Simulation summary

organosilicate glass (SiCOH) with one methyl group to each Si (modelled as Si22C22O33H66), one NH3 molecule, at one cell's lowest site, centred 2.37 Å from the nearest atom of the undisturbed glass, closest contact H to O 2.27 Å, at rest / r2SCAN+rVV10 (remark: the glass is a bond-switching model) / total Bader charge of the molecule 0.00 e / longest molecular bond length 1.021 Å / maximum displacement magnitude among the glass matrix atoms 0.42 Å / glass strain energy 0.04 eV
AlN [No. 186], ordered alloy with zinc at a site fraction x = 1/8 on the aluminum sublattice, WZ structure, P3m1 Al$_{7}$ZnN$_{8}$ cell, charge state q = 0, tension ∥ [0001], other σ$_{ij}$ = 0 / RPBE / Cauchy stress at 1% tensile strain 2.29 GPa / Cauchy stress at 2.5% tensile strain 6.45 GPa / Cauchy stress at 5% tensile strain 14.1 GPa / Cauchy stress at 7.5% tensile strain 21.3 GPa / Cauchy stress at 10% tensile strain 27.5 GPa / Cauchy stress at 12.5% tensile strain 32.1 GPa
WF6 adsorbed on bare GaN(10-10), coverage 1.01 per nm², intact / ωB97M-V//r2SCAN+rVV10 (remark: not checked against measurements; partly dissociated, with a bond stretched by over 18%) / adsorption energy (negative if bound) -2.65 eV
amorphous InGaZnO4 (cooled at 270 K/ps), O atom (bonded to 1 In and 2 Ga; 3.98 Å from the defect) at interstitial H (charge -1; as a hydroxyl; nearest metals Zn at 2.1 Å, Ga at 2.3 Å, Ga at 2.5 Å, In at 2.9 Å and In at 3.2 Å) / LAK on r2SCAN geometries (remark: such values missed their lab check; a learned potential made the glass; metals trap two of the electrons, and in HSE06 such forms are almost never as stable as charge +1; includes a lasting rearrangement of the glass; the sign means little, as η is near 1) / nuclear quadrupole coupling constant C_Q of ¹⁷O -3.88 MHz
α-cristobalite SiO2(101) with 4.9 NH2 per nm², band of the antisymmetric N-H stretch of weakly hydrogen-bonded NH2 bonded to Si (3 modes per cell) at the reacting site before the step N-H* + Hf(NEtMe)4 → N-Hf(NEtMe)3* + HNEtMe, 1.6 nm² cell / GGA-PBEsol (remark: one of several forms of this termination) / avg. bond length (stretching bonds) 1.021 Å
amorphous indium gallium zinc oxide with an atomic ratio of In:Ga:Zn = 3:1:2, O atom (bonded to 3 In and 1 Ga at 1.94 to 2.29 Å), non-defective cell, melt-quench realization 6 / LAK on r2SCAN geometries (remark: such values missed their lab check; a learned potential made the glass) / nuclear quadrupole coupling constant C_Q of ¹⁷O 2.10 MHz
Y$_{2}$MgCu$_{2}$ [No. 127] / r²SCAN / unit cell dimension a 7.644 Å / unit-cell edge length c 3.692 Å [lab value: a = 7.627, c = 3.741 Å (X-ray diffraction)]
clean CoSi$_{2}$(111) with the surface stacking sequence Si/Co/Si, Mo atom (bonded to 2 O and 2 Cl, and to 3 Co and 2 Si of the surface) of intact adsorbed MoO2Cl2, at a coverage of 0.91/nm² / RPBE ΔSCF on r2SCAN+rVV10 geometries (remark: its lab check passed, but had no case like this; partly dissociated, with a bond stretched by over 18%; its calibration, in a metal, may not carry over; less sure for a transition metal in a compound) / binding energy of the Mo 3d5/2 photoemission line (zero at the Fermi level, calibrated using one measured line) 228.48 eV
Sc-doped tetragonal (P42/nmc) ZrO$_{2}$ with Sc on 6.25% of cation sites and compensating vacancies on 1.56% of O sites, coherent with the (111) plane of the polar phase at +2% biaxial strain, in its own most stable orientation, one SQS supercell (Zr$_{30}$Sc$_{2}$O$_{63}$) / DFT-LDA (remark: the same calculation in r2SCAN+rVV10 missed its lab check; the tetragonal cell is distorted, and is tetragonal only on average) / energy relative to the polar orthorhombic Pca2_1 film -5.5 meV per formula unit
gaseous Ru(CH3)Cp(CO)2, 10 Pa in 100 Pa N$_{2}$ / unimolecular rate theory on r2SCAN-D4//PBE0-D3(BJ) (remark: the same calculation in ωB97M-V missed its lab check on main-group rates) / log10 of an upper bound on the summed rates of all one-step unimolecular decomposition channels in s⁻¹ at 100 °C -11.5 / log10 of an upper bound on the summed rates of all one-step unimolecular decomposition channels in s⁻¹ at 200 °C -5.2 / log10 of an upper bound on the summed rates of all one-step unimolecular decomposition channels in s⁻¹ at 300 °C -1.0 / log10 of an upper bound on the summed rates of all one-step unimolecular decomposition channels in s⁻¹ at 400 °C 1.9 / lower-limit temperature for total one-step unimolecular decomposition at 0.01 s⁻¹ 275 °C
pyrrole adsorbed on Si(100)-(2×1), with one Cl on each dimer atom, undissociated, 0.85 molecules/nm² / HSE06-D3//r2SCAN+rVV10 (remark: not checked against measurements) / adsorption energy (negative if bound) -0.30 eV
transition state of the gas-phase silylation Ta(N(CH3)2)5 + SiH4 → Ta(N(CH3)2)4(SiH3) + HN(CH3)2, reaction path with 2S+1 = 1 / ωB97X-D3(BJ) / r_H–N (forming bond) 1.40 Å / H–N Mayer bond order (forming bond) 0.29